How well do first-principles methods describe ErPtIn (P-62m)?

Volume: calculated: r²SCAN 21.14 Å³/atom; PBE 21.63 Å³/atom | measured: 20.89 Å³/atom (diffraction)